Melting point, by material and method

zinc-blende GaAs (F-43m)
- calculated, DFT-r2SCAN: 1524 K
- expt.: 1237 °C, or 1510 K (under equilibrium As vapour pressure of about 0.095 MPa)

SrAl4 (I4/mmm)
- calculated, DFT-r2SCAN: 1331 K
- expt.: 1040 °C, or 1313 K (congruent)

rock-salt LaS
- calculated, DFT-PBEsol: 2599 K
- expt.: 2330 °C, or 2603 K

AlB2-type HfB2 (P6/mmm)
- calculated, PET-MAD, by thermodynamic integration, by a universal potential: 3624 K
- expt.: 3250 °C, or 3523 K (congruent)
- expt.: 3380 °C, or 3653 K (hexagonal)
- expt.: 3370 °C, or 3643 K
- expt.: 3260 °C, or 3533 K

cubic ZrN
- calculated, PET-MAD corrected by r²SCAN, by thermodynamic integration: 3789 K
- expt.: 2980 °C, or 3253 K (NaCl type, at 0.1 MPa)
- expt.: 3000 °C, or 3273 K

chalcopyrite CdGeAs2
- calculated, DFT-PBEsol: 692.1 K
- calculated, DFT-r2SCAN: 950.9 K
- expt.: 943 K (tetragonal)
- expt.: 938 K (chalcopyrite)
- expt.: 973 K
- expt.: 933 K

CrB-type CaSi (Cmcm)
- calculated, DFT-r2SCAN: 1595 K
- calculated, DFT-PBEsol: 1504 K
- expt.: 1597 K (handbook value)

Ti3P-type Nb3Si (P42/n)
- calculated, PET-MAD, by thermodynamic integration, by a universal potential: 2281 K
- expt.: 1920 °C, or 2193 K (Ti3P type, incongruent, peritectic)
- expt.: 1945 °C, or 2218 K (Ti3P type, incongruent)